Simulation summary

Ba₃Ga₃Ge₂ [Cmcm, orthorhombic] by r²SCAN => n(Ge 4s) per atom summed over filled states 1.4, DOS-weighted average of E − E_F over occupied Ge 4s states -8.49 eV, n(Ge 4p) per atom summed over filled states 3.4, DOS-weighted average of E − E_F over occupied Ge 4p states -2.41 eV
AgBa₂Sb₃ [Fmmm, orthorhombic] by r2SCAN+rVV10 => mean ε2 over 800–2500 nm (interband only, no Drude term) 12
Cs2TaI4Br2 [C2/m] by r2SCAN+rVV10 => average QTAIM atomic volume of Cs 38.3 Å³, average QTAIM atomic volume of Ta 14.9 Å³, average QTAIM atomic volume of I 47.5 Å³, average QTAIM atomic volume of Br 37.7 Å³
Li₁₄Mn₂Se₉ [P3̄, trigonal] by r²SCAN => magnetization M 0.00 Bohr magnetons per atom
Ca₃GaIn [Cmcm, orthorhombic] by r²SCAN => density of states at the Fermi energy 0.41 per eV per atom
Cu₃In₅Y₂ [Ibam, orthorhombic] by r²SCAN => ρλ along the worst axis 20.3 ×10⁻¹⁶ Ω m²
SrMg30ZnO32 [P4/mmm] by r²SCAN => nearest-neighbour Zn–O distance 1.94 angstrom, nearest-neighbour Mg–O distance 1.96 angstrom, nearest-neighbour Sr–O distance 2.29 angstrom
Au₄BaBi₄ [P4₂/nmc, tetragonal] by r2SCAN+rVV10 => density of states at the Fermi energy including spin-orbit interaction 0.47 per eV per atom
Ce₂Cs₃S₆Sc [C2/m, monoclinic] by r2SCAN+rVV10 => calculated energy band gap 0.45 eV
rosiaite-type calcium metaantimonate by r²SCAN => n(Sb 5s) per atom summed over filled states 0.7, centroid of the occupied Sb 5s PDOS (E_VBM = 0) -7.39 eV, n(Sb 5p) per atom summed over filled states 1.1, centroid of the occupied Sb 5p PDOS (E_VBM = 0) -4.00 eV, n(O 2p) per atom summed over filled states 5.1, centroid of the occupied O 2p PDOS (E_VBM = 0) -1.88 eV
SrBiGaO5 [C2/c] by GW (G0W0@r2SCAN) => calculated energy band gap 2.81 eV
HP₅Sr₈ [I4̄, tetragonal] by HSE06 => calculated energy band gap 2.18 eV
NH4CoPO4·H2O [Pnma] by r2SCAN+U+rVV10 => average volume per atom 8.3 Å3/atom; vs experiment: CoPH6NO5 (Pmn21): volume 8.44 Å³/atom (293 K, diffraction)
Ag₂S₃Te [Cmc2₁, orthorhombic] by r2SCAN+rVV10 => nearest-neighbour Te–S distance 2.38 angstrom, nearest-neighbour Ag–S distance 2.51 angstrom
B₂O₆PrSc [R3̄, rhombohedral] by r²SCAN => electron band mass 1.60 m₀
NaNiUS3 [Cmcm] by r²SCAN => n(Ni 3d) per atom summed over filled states 8.7, DOS-weighted average of E − E_F over occupied Ni 3d states -1.79 eV, n(U 6d) per atom summed over filled states 2.6, n(U 5f) per atom summed over filled states 2.9, DOS-weighted average of E − E_F over occupied U 5f states -0.98 eV, n(S 3p) per atom summed over filled states 4.6
ScZn₅Zr₄ [P4/mmm, tetragonal] by r²SCAN => ρλ along the worst axis 34.8 ×10⁻¹⁶ Ω m²
CsYW2O8 [P-3m1] by r²SCAN => calculated E_g (direct) 5.22 eV, calculated fundamental gap including spin–orbit effects 5.04 eV
Np₂Se₆Tl₂Zr [C2/m, monoclinic] by r2SCAN+rVV10 => electron band mass 0.50 m₀
CoMnSb [Fm3̄m, cubic] by r2SCAN + SOC => spin magnetization 0.86 T; vs experiment: saturation moment per atom 1.27 μB (Fm-3m superstructure of C1b, stoichiometric bulk sample)
AlCu₄Ti [Cmmm, orthorhombic] by r²SCAN => real part of the dielectric function at 633 nm 4.6, imaginary part of the dielectric function at 633 nm 22
Mg2PdAu2 [C2/m] by r²SCAN (remark: elastically unstable) => stiffness coefficient c44 30.9 GPa, stiffness coefficient c55 35.8 GPa, stiffness coefficient c66 34.7 GPa, stiffness coefficient c15 31.1 GPa, stiffness coefficient c25 -36.6 GPa, stiffness coefficient c35 1.1 GPa
KNiO₈Se₂ [P1̄, triclinic] by r2SCAN+U => stiffness coefficient c24 3.2 GPa, stiffness coefficient c25 3.6 GPa, stiffness coefficient c26 -19.9 GPa, stiffness coefficient c34 4.6 GPa, stiffness coefficient c35 6.8 GPa, stiffness coefficient c36 -6.9 GPa
Nb₆W [R3̄, rhombohedral] by r²SCAN => average volume per atom 17.6 Å3/atom